In experiments on HfSiO4 (I41/amd), the volume is 10.73 Å³/atom (diffraction). WC gives HfSiO₄ (No. 119) a volume of 11.3 Å³/atom.

GFN1-xTB (tight binding) gives Ti₂MgO₄ (No. 227) (2.5 GPa) a volume of 9.1 Å³/atom.

PBE gives Mo₆WNb (No. 47) (uniaxially strained by +3.6% along [100]) a lattice constant a of 3.293 Å, a lattice constant b of 6.309 Å, a lattice constant c of 6.310 Å, a density of 10.80 g/cm³, a mean distance to the nearest neighbour of 2.765 Å and a shortest distance from W to its first shell of neighbours of 2.774 Å.

GFN1-xTB (tight binding) predicts that NiCo₃Si₈ (No. 166) ((0001) biaxial strain, ε∥ = -3%, ε⊥ = 0) has an energy relative to the unstrained cell of 28.55 meV/atom and a mean in-plane stress, positive in tension of -12.03 GPa.

PBE gives YFeAsS (No. 129) a formation energy of -0.91 eV/atom.

MS2 predicts that WS3 (P4/ncc) (at 1.5 GPa) has a calculated smallest direct gap of 0.935 eV.

PET-OMat-S (machine-learned potential) predicts that HfMoN2 (P-6m2) (remark: without LO-TO splitting) has a highest zone-center phonon frequency of 578 cm-1.

As measured, unstrained NiSi2 (Fm-3m) has a density of 4.93 g/cm³. PBE predicts that fluorite-type NiSi₂ (uniaxially strained by -2.4% along [001]) has a density of 4.750 g/cm³, a mean distance to the nearest neighbour of 2.354 Å, a shortest distance from Ni to its first shell of neighbours of 2.354 Å, a longest distance from Ni to its first shell of neighbours of 2.354 Å and a mean transverse strain of 1.012 %.

PBEsol predicts that RuNiPtSi₆ (No. 44) has a density of 6.652 g/cm³, a mean distance to the nearest neighbour of 2.367 Å, a lattice constant a of 3.888 Å, a lattice constant b of 5.683 Å, a lattice constant c of 11.83 Å and a mean distance from the Pt site to its 8 nearest neighbours of 2.483 Å.

rev-vdW-DF2 predicts that CrHg₂O₄ (No. 15) has a volume of 16.6 Å³/atom.

PBEsol gives WRuCN (No. 156) a volume of 10.0 Å³/atom.

In experiments on InP (F-43m), the band gap is 1.3 eV (sphalerite). PBE0@PBE gives zinc-blende InP (F-43m) a calculated smallest direct gap of 1.736 eV.

PBEsol gives MgHgS₂ (No. 186) (remark: without LO-TO splitting) a highest zone-center phonon frequency of 373 cm-1.

PW91 gives SnCuAg (No. 107) a calculated band gap of 0.00 eV.

r2SCAN+D3(BJ) gives a 2D form of ThTe₂I₂ an electron affinity of 3.96 eV.

In the lab, InN (P63mc) shows a volume of 15.39 Å³/atom (diffraction). PET-OMAD-S (machine-learned potential) predicts that InN has a volume of 15.5 Å³/atom.

When GaAs (F-43m) is measured, the Poisson's ratio is 0.25, the longitudinal speed of sound is 5.24 km/s and the transverse speed of sound is 3.35 km/s (single crystal, 300 K, piezoelectrically active shear mode). When GaAs (cubic, F-43m) is measured, the Knoop hardness is 750 kgf/mm² (298 K). PBE gives WZ GaAs an elastic constant C33 of 138.2 GPa, an elastic constant C44 of 32.44 GPa, a Poisson's ratio (Hill average) of 0.229, a Vickers hardness (empirical estimate) of 6.029 GPa, a longitudinal speed of sound in a polycrystal of 4.742 km/s and a transverse speed of sound in a polycrystal of 2.811 km/s.

CHGNet 0.3.0+D3(BJ) (machine-learned potential) gives Ba₂Si (No. 225) a volume of 40.2 Å³/atom.

LDA gives B2TaNbO8 (I-4m2) a lattice constant a of 6.175 Å, a lattice constant c of 5.457 Å, a density of 6.759 g/cm³ and a mean distance to the nearest neighbour of 1.555 Å.

Experimentally, PbS (Fm-3m) has a shear modulus of 32.6 GPa (galena), a Young's modulus of 83.3 GPa (galena, isotropic mean value for mineral), a C11 of 127 GPa (rock salt, 300 K), a C12 of 28.9 GPa (galena, 298 K), a C44 of 25 GPa (galena, single crystal, 298 K) and a Poisson's ratio of 0.28 (300 K, ultrasonic pulse-echo). PBEsol gives galena (PbS) (Fm-3m) a shear modulus (Hill average) of 32.93 GPa, a Young's modulus (Hill average) of 83.58 GPa, an elastic constant C11 of 149.8 GPa, an elastic constant C12 of 15.51 GPa, an elastic constant C44 of 19.54 GPa and a Poisson's ratio (Hill average) of 0.269.

HSE06@PBE predicts that Ge₂As₂Te₅ (No. 164) (under biaxial strain of +2.4% in the (0001) plane) (remark: doubtful: the step to a band edge, which was taken from another method's bands, may not hold here) has a calculated band gap of 0.37 eV.

BLYP predicts that MoThB₄ (No. 65) (remark: doubtful: it includes the strain energy of another functional's geometry) has a formation energy of -0.48 eV/atom.

Measurements on SnCu4Mg (F-43m) find a = 7.044 Å (cubic, ordered Cu2Mg (C15) type, X-ray diffraction). PBE predicts that SnCu₄Mg (No. 216) has a lattice constant a of 7.088 Å, a density of 7.410 g/cm³ and a mean distance to the nearest neighbour of 2.643 Å.

MACE-MPA-0+D3(BJ) (machine-learned potential) gives Ga₂In₂SSe₃ (No. 156) (under biaxial strain of -3% in the (0001) plane) an energy relative to the unstrained cell of 15.79 meV/atom and a mean in-plane stress, positive in tension of -3.262 GPa.